Calculated properties

Formula	Space group	Case	Method	Remark	Result	experiment
Rb$_2$NaIrCl$_6$	I4/m	-	DFT-HSE06	-	E$_{form}$ -1.52 eV/atom	-
MgGaAsO	Pca2$_1$	-	optPBE-vdW	-	theoretical bandgap 0.75 eV	-
BiSbAlS4Br	Cm	-0.8% biaxial strain in the (001) plane	HSE06+D3(BJ)	-	volume per atom 21.9 Å^3/atom	-
ZrTa$_3$C$_4$	I4/mmm	-	DFT-r2SCAN	doubtful	ab-plane electron-phonon resistivity at 300 K 20.94 μΩ-cm; c-axis resistivity due to electron-phonon scattering at 300 K 24.19 μΩ-cm; electron-phonon coupling parameter 0.822; 300 K electron mean free path 4.165 nm	-
Ag4SnBi	P4/mmm	-	rMS-RPBEl	-	E$_{form}$ 0.04 eV/atom	-
Ga2Br4ICl	Cm	-	MACE-MPA-0+D3(BJ) (machine-learned potential)	-	volume per atom 28.6 Å^3/atom	-
KGeH$_3$	P2$_1$/m	-	PBEsol+D3(BJ)	-	CBM effective mass 0.63 m0	-
La$_2$W$_4$Pb$_3$SiC$_2$	I4mm	-	DFT-PBEsol	-	C33 123.1 GPa; C44 54.87 GPa; frequency of the highest optical mode at Γ in the computed cell 681.3 cm⁻¹; Voigt-Reuss-Hill Poisson ratio ν$_{VRH}$ 0.270; longitudinal sound velocity v$_l$ (polycrystalline) 4.189 km/s; polycrystalline shear wave velocity 2.351 km/s	-
LaNiZnGa	R3m	-	PET-OMat-S (machine-learned potential)	without LO-TO splitting	highest phonon wavenumber at q = 0 (without LO–TO splitting) 199 cm⁻¹	-
BaMgAg	P4/nmm	-	DFT-PBEsol	-	bulk modulus B$_0$ 25 GPa	-
Mg$_2$Nb$_2$O$_7$	C2/m	-	DFT-r2SCAN	without LO-TO splitting	highest phonon wavenumber at q = 0 (without LO–TO splitting) 923 cm⁻¹	-
Na$_3$ScCl$_6$	R$\bar{3}$	-	DFT-PBEsol	-	theoretical bandgap 4.12 eV	-
Ag$_2$FeSnS$_4$	Fmm2	-	PET-OMat-S (machine-learned potential)	-	volume per atom 23.1 Å^3/atom	Ag2FeSnS4 (I-42m): volume = 22.57 Å³/atom (diffraction)
LiMg3Ge8	R-3m	-	AM05	-	volume per atom 20.5 Å^3/atom	-
CaAg2Sn3	P6/mmm	on the lattice of BaAg2Sn3	BLYP	-	DOS within ~0.2 eV of E$_F$ 0.468 states/eV per atom	-
Ti$_6$PdSn	Pm$\bar{3}$	-	DFT-PBEsol	-	theoretical bandgap 0.00 eV	-
Cs$_4$TlCl$_5$	I4	ε = +2.4% along [100], all other strain components zero	N12-SX	-	theoretical bandgap 5.29 eV	-
tetragonal KN$_3$	-	uniaxially strained by -2% along [100]	DFT-r2SCAN	-	volume per atom 16.2 Å^3/atom	unstrained KN3 (I4/mcm): volume = 16.62 Å³/atom (diffraction)
Na$_2$SrGeCl$_6$	R3	lattice parameters set to Ag$_2$SrGeCl$_6$ values	DFT-HSE06	-	theoretical smallest direct gap 5.105 eV	-
YTi$_2$N$_3$	P$\bar{3}$m1	lattice parameters set to YHf$_2$N$_3$ values	PET-OMat-S (machine-learned potential)	without LO-TO splitting	highest phonon wavenumber at q = 0 (without LO–TO splitting) 454 cm⁻¹	-
Hf3Ti5In2	C2	-	PET-OMAD-S (machine-learned potential)	-	VRH shear modulus G 20.20 GPa; aggregate Young's modulus Y (VRH) 56.82 GPa; frequency of the highest optical mode at Γ in the computed cell 221.9 cm⁻¹; enthalpy of mixing ΔH$_{mix}$ from the Immm end members Ti$_4$In and Hf$_4$In 20.45 meV atom⁻¹; Voigt-Reuss-Hill Poisson ratio ν$_{VRH}$ 0.407; longitudinal sound velocity v$_l$ (polycrystalline) 3.830 km/s	-
Mg2CdZnO4	R-3m	+3% uniaxial strain along [0001]	DFT-r2SCAN	-	strain energy E$_s$ 7.852 meV atom⁻¹; uniaxial tensile stress (negative in compression) 8.226 GPa	-
ScAgSn	P$\bar{6}$m2	-	DFT-PBEsol	doubtful	ab-plane electron-phonon resistivity at 300 K 41.85 μΩ-cm; c-axis resistivity due to electron-phonon scattering at 300 K 38.55 μΩ-cm; electron-phonon coupling parameter 0.544; 300 K electron mean free path 4.660 nm	-
CdCoNiPb	F$\bar{4}$3m	lattice parameters set to CdRhNiPb values	DFT-PBEsol	without LO-TO splitting	highest phonon wavenumber at q = 0 (without LO–TO splitting) 153 cm⁻¹	-